Ba2IrO4 (P4/mmm) by HSE06 (remark: not the ground state) -> calculated max. energy gap near EF 1.701 eV, calculated ε(lowest unoccupied) − ε(highest occupied) 1.701 eV, maximum spin magnetic moment on a single atom 1.436 μB; vs observed: Ba2IrO4 (I4/mmm): band gap = 0.11 eV (film, 295 K, optical absorption edge), ordered moment = 0.34 μB (for Ir, muon spin rotation)
Bi3PS3 (P21/m), neutral Bi-on-P antisite, 28-atom cell by HSE06 -> calculated max. energy gap near EF 0.832 eV, calculated ε(lowest unoccupied) − ε(highest occupied) 0.832 eV
MgAl2GeO6 (C2/c) by TM -> calculated max. energy gap near EF 3.004 eV, calculated ε(lowest unoccupied) − ε(highest occupied) 3.004 eV
Y3Sc2InN6 (Cm) by HSE06 -> calculated max. energy gap near EF 1.596 eV, calculated ε(lowest unoccupied) − ε(highest occupied) 1.596 eV
Rb2PdCl4F2 (C2/m), Cs substituting for Rb, 1 in 8 by HSE12 -> calculated max. energy gap near EF 3.071 eV, calculated ε(lowest unoccupied) − ε(highest occupied) 3.071 eV
Cd6S2Se3Te (Cm) by GW (G0W0@r2SCAN) -> calculated max. energy gap near EF 1.106 eV, calculated ε(lowest unoccupied) − ε(highest occupied) 1.106 eV
PdGeS (Pca2_1), P incorporated on the Ge sublattice (PGe), 1 in every 8 substituted by HSE06 -> calculated max. energy gap near EF 0.419 eV, calculated ε(lowest unoccupied) − ε(highest occupied) 0.000 eV
LiNbO3-type zinc tin trioxide, Br incorporated on the O sublattice (BrO), 1 in every 24 substituted by r²SCAN -> calculated max. energy gap near EF 1.542 eV, calculated ε(lowest unoccupied) − ε(highest occupied) 0.000 eV; vs observed: undoped ZnSnO3 (R3c): band gap = 3.4 eV
HfGe2Si3N8 (C2/m) by HSE06 -> calculated max. energy gap near EF 2.551 eV, calculated ε(lowest unoccupied) − ε(highest occupied) 2.551 eV
Ga6TeSe2S3 (P3m1), Si substituting for Ga (site 5 of 6), 5.56% Si by r2SCAN0 -> calculated max. energy gap near EF 1.655 eV, calculated ε(lowest unoccupied) − ε(highest occupied) 0.000 eV
SrB4O7 (strontium tetraborate) (Pmn2_1), N incorporated on the O sublattice (NO) (site 3 of 4), 1 in every 28 substituted by DD-r2SCANH (remark: doubtful) -> calculated max. energy gap near EF 5.350 eV; vs observed: undoped SrB4O7 (orthorhombic Pmn21): optical gap = 10.33 eV (optical absorption edge)
Sr2CuSi2O7 (P-42_1m), N incorporated on the O sublattice (NO) (site 1 of 3), dopant: N, 7.14% by TPSSh (remark: doubtful) -> calculated max. energy gap near EF 2.159 eV
Li2BaSiTe4 (I-42m), neutral Li-on-Si antisite (LiSi), cell size N_atoms = 32 by DSH -> calculated max. energy gap near EF 1.340 eV, calculated ε(lowest unoccupied) − ε(highest occupied) 0.000 eV, total spin magnetic moment of the cell 3 μB, maximum spin magnetic moment on a single atom 0.339 μB
Rb4RhO5 (I4), N substituting for O (site 1 of 2), 1 in 15 by DD-r2SCANH -> calculated max. energy gap near EF 2.923 eV, calculated ε(lowest unoccupied) − ε(highest occupied) 2.923 eV, total spin magnetic moment of the cell 6 μB, maximum spin magnetic moment on a single atom 1.358 μB
Mg2Cd6S3Se5 (Cm) by LDA -> calculated max. energy gap near EF 0.739 eV, calculated ε(lowest unoccupied) − ε(highest occupied) 0.739 eV
Cd5Zn5S8Se2 (Cm), Bi incorporated on the Se sublattice (BiSe) (site 2 of 2), 1 in every 4 substituted by DD-r2SCANH -> calculated max. energy gap near EF 0.636 eV, calculated ε(lowest unoccupied) − ε(highest occupied) 0.000 eV